TaLaCa2O6 [R-3] was studied in r²SCAN, where its volume per atom equals 14.5 A^3/atom. WK2O4 [I-42m] was studied in r²SCAN, where its volume per atom equals 25.6 A^3/atom. In experiments on WK2O4 (C2/m), the volume is 18.36 Å³/atom (diffraction).